Calculated properties

Formula, Symmetry, Case, experimental value, Functional, Remark, Result
ordered Mg0.5Hg0.5PbTe2, "P2/m, No. 10", -, -, r2SCAN meta-GGA, -, K_0 45 GPa
Na2LiTlI4 (sodium lithium thallium iodide), "Cmmm, No. 65", under biaxial strain of +1% in the (010) plane, -, r2SCAN meta-GGA, -, E_strained − E_unstrained 0.770 meV per atom; ⟨σ_∥⟩ (tension positive) 0.346 GPa
LN-type ZnTiO3, -, -, "a = 5.095, c = 13.718 Å (powder X-ray diffraction); ZnTiO3 (R-3): density = 5.12 g/cm³ (298 K)", r2SCAN meta-GGA, -, unit-cell edge length a 5.083 Å; cell parameter along the c axis 13.75 Å; crystallographic density D_x 5.222 g/cc; mean NN distance 1.889 Å; distance from oxygen to the closest atom in its first coordination shell 1.858 Å; maximum first-shell bond length around oxygen 2.238 Å
CsRbPbBrI3, "Imm2, No. 44", -, -, DFT-LDA, doubtful: it includes the strain energy of another functional's geometry, formation enthalpy -1.44 eV per atom